DFT results

monoclinic hafnium tantalum niobium nitride HfTaNbN3 (P2_1/m), -2.4% uniaxial strain parallel to [100] by PBEsol -> lattice constant a 5.377 Å, lattice constant b 3.108 Å, lattice constant c 7.691 Å, density 12.77 g/cm³, mean distance to the nearest neighbour 2.170 Å, shortest distance from Ta to its first shell of neighbours 2.128 Å
orthorhombic O6Si2Zr (C222), +4.5% biaxial strain in (001), no Poisson relaxation by PBE -> mean in-plane stress, positive in tension 8.786 GPa
Na3As-type Na3Sb by PBEsol -> shear modulus (Hill average) 12.71 GPa, Young's modulus (Hill average) 31.60 GPa, elastic constant C11 43.27 GPa, elastic constant C12 15.55 GPa, elastic constant C13 4.69 GPa
hexagonal TaAlCo6 intermetallic (P-6m2) by PBEsol -> density of states within about 0.2 eV of the Fermi level 1.312 states/eV per atom, spin polarisation near the Fermi level -54.73 %, largest spin moment on one atom 1.004 μB
orthorhombic Ge2PbSe3 (Immm) by HSE06 -> calculated smallest direct gap 0.198 eV
orthorhombic tungsten oxide WO3 (Cmcm) by r2SCAN -> electron effective mass 0.38 m_e [expt.: WO3 (P21/c): electron mass = 0.9 m_e (298 K, approximate value)]
orthorhombic hafnium zirconium oxide Hf3ZrO8 (Amm2), (001)-plane biaxial strain: +1.5% by PBE -> volume 11.6 Å³/atom
orthorhombic AsBC2 (Pmm2) by PBEsol -> longest distance from B to its first shell of neighbours 1.684 Å
tetragonal MnCoPd3Ni3 intermetallic (P4mm), -2% uniaxial strain parallel to [001] by PBE -> mean transverse strain 0.807 %
SrSnBr4 (P4/nmm), at 3 GPa by r²SCAN+rVV10 -> volume 28.0 Å³/atom
monoclinic Ag5In4Sn intermetallic (Cm) by r2SCAN -> density of states within about 0.2 eV of the Fermi level 0.319 states/eV per atom
trigonal Co3Cu intermetallic (P-3m1) by PBEsol -> magnetic moment 1.16 μB/atom
tetragonal lanthanum bismuth aluminum oxide LaBiAl2O6 (I-42m), -1% uniaxial strain parallel to [001] by r2SCAN -> energy relative to the unstrained cell 0.916 meV/atom, uniaxial stress, positive in tension -2.589 GPa
trigonal CdHgSTe (P3m1) by PET-OMAD-S (machine-learned potential) (remark: without LO-TO splitting) -> highest zone-center phonon 237 cm-1
WNb2 (Fmmm) by PBEsol -> lowest optical phonon at the zone centre (negative if imaginary) 123.7 cm⁻¹
rhombohedral palladium nickel silicide PdNiSi4 (R-3m) by PBE -> formation energy -0.21 eV/atom
monoclinic indium gallium arsenide In2Ga3As5 (C2) by PBEsol -> mean distance from the As site to its 4 nearest neighbours 2.527 Å
hexagonal CoGeMn, (0001)-plane biaxial strain: +2.4% by PBE -> strain normal to the (0001) plane -1.175 %
monoclinic zirconium platinum sulfide ZrPtS4 (C2/m), +1.6% [001] uniaxial strain, lateral dimensions fixed by PBE0@PBE -> calculated smallest direct gap 2.254 eV
orthorhombic PdAuSn8 intermetallic (C222), (100)-plane biaxial strain: -1.5% by r2SCAN -> mean in-plane stress, positive in tension -1.319 GPa
Zn2HfSnO6 (R3), +1.6% biaxial strain in the (10-10) plane, other dimensions held by MACE-MPA-0 (machine-learned potential) -> energy relative to the unstrained cell 6.068 meV/atom, mean in-plane stress, positive in tension 5.147 GPa
SbBN2 (R3m) by HSE06 -> calculated band gap 0.00 eV
wurtzite MgTe (P63mc) by PBE -> lattice constant a 4.607 Å, lattice constant c 7.499 Å, density 3.660 g/cm³, mean distance to the nearest neighbour 2.817 Å, shortest distance from Te to its first shell of neighbours 2.817 Å, longest distance from Te to its first shell of neighbours 2.822 Å [expt.: a = 4.54, c = 7.395 Å, density = 3.85 g/cm³ (wurtzite)]
tetragonal Au6InSn intermetallic (P4/mmm) by PBE (remark: doubtful) -> volume 19.4 Å³/atom
trigonal gallium aluminum arsenide Ga2AlAs3 (P3m1), -1% uniaxial strain parallel to [11-20] by GW (G0W0@PBE) -> calculated band gap 1.17 eV
trigonal C5Ge3Si4Sn4 (P3m1), (0001)-plane biaxial strain: -1.2% by rev-vdW-DF2 -> lattice constant a 3.406 Å, lattice constant c 27.02 Å, density 5.293 g/cm³, mean distance to the nearest neighbour 2.096 Å, shortest distance from Sn to its first shell of neighbours 2.136 Å, longest distance from Sn to its first shell of neighbours 2.435 Å
rhombohedral HfMg2O6Si (R3), +2.4% uniaxial strain parallel to [0001] by HSE06@PBE -> calculated smallest direct gap 6.615 eV
Ga6AsN5 (P31m), +1.6% biaxial strain in the (0001) plane by PBE -> lattice constant a 5.909 Å, lattice constant c 5.420 Å, density 5.707 g/cm³, mean distance to the nearest neighbour 2.029 Å, shortest distance from N to its first shell of neighbours 1.973 Å, longest distance from N to its first shell of neighbours 2.104 Å
cubic Ge7Si (P-43m) by AM05 -> lowest optical phonon at the zone centre (negative if imaginary) 68.05 cm⁻¹
trigonal silver copper chloride AgCuCl2 (P3m1), (0001)-plane biaxial strain: +1.2% by PET-OMat-S (machine-learned potential) -> energy relative to the unstrained cell 0.755 meV/atom, mean in-plane stress, positive in tension 0.371 GPa
rhombohedral zinc tin nitride ZnSnN2 (R3m) by SCAN -> calculated band gap 0.00 eV
tetragonal MoCu intermetallic (P4/mmm) by RPBE -> density of states within about 0.2 eV of the Fermi level 0.726 states/eV per atom, mean Fermi velocity 5.449 10⁵ m/s